{"compound": "AlB2-type MgB2", "method": "GGA-PBEsol", "wavenumber of the lowest-lying optical phonon at the Brillouin zone centre (negative if imaginary) [cm^-1]": 342.5, "electronic MFP λe (T = 300 K) [nm]": 19.73}
{"compound": "rutile IrO2", "system": "under an applied pressure of 12 GPa", "method": "PET-OMAD-S (machine-learned potential)", "shear modulus (VRH average) [GPa]": 86.56, "VRH-averaged elastic modulus E [GPa]": 239.3, "elastic constant C11 [GPa]": 360.0, "elastic constant C12 [GPa]": 342.5, "elastic constant C13 [GPa]": 246.4, "elastic constant C33 [GPa]": 710.2}
{"compound": "TiSiC2", "space_group": "P-4m2, tetragonal", "method": "AM05", "calculated E_gap [eV]": 0.36}
{"compound": "wurtzite BeO", "method": "GGA-PBEsol", "elastic constant C33 [GPa]": 474.2, "elastic constant C44 [GPa]": 136.9, "νH": 0.213, "vL (polycrystal) [km/s]": 11.84, "transverse sound velocity vt of the polycrystalline aggregate [km/s]": 7.150, "θD from the mean sound velocity [K]": 1237, "experimental value": "C33 = 491.6 GPa (wurtzite, 298 K, ultrasonic), C44 = 147.7 GPa (single crystal, 300 K), Poisson's ratio = 0.25 (ceramic, rough typical value), longitudinal speed of sound = 11720 m/s (ceramic, 99.5% pure, density 2.86 g/cm3, acoustic microscopy pulse echo), transverse speed of sound = 7.03 km/s (ceramic, sample density 2.84 g/cm3, not fully dense), Debye temperature = 1173 K"}
{"compound": "TiSnS4", "space_group": "I-4, tetragonal", "method": "GGA-PBE", "me* [mₑ]": 0.67}
{"compound": "WMoC", "space_group": "P3m1, trigonal", "method": "r²SCAN", "wavenumber of the lowest-lying optical phonon at the Brillouin zone centre (negative if imaginary) [cm^-1]": 159.8, "phonon-limited basal-plane resistivity at room temperature [μΩ-cm]": 17.16, "c-axis resistivity due to electron-phonon scattering at room temperature [μΩ-cm]": 10.02, "dimensionless electron–phonon coupling λel-ph": 0.560, "electronic MFP λe (T = 300 K) [nm]": 5.822}
{"compound": "TiNbN2", "space_group": "P-6m2, hexagonal", "method": "GGA-PBEsol", "bulk elastic modulus [GPa]": 303}
{"compound": "rock-salt BaS", "system": "+1.6% isotropic strain within the (001) plane", "method": "PET-OMat-S+D3(BJ) (machine-learned potential)", "remark": "without LO-TO splitting", "highest-frequency Γ mode without LO–TO splitting [cm^-1]": 157, "experimental value": "unstrained BaS (Fm-3m): highest zone-centre phonon = 150 cm⁻¹ (infrared reflection TO mode)"}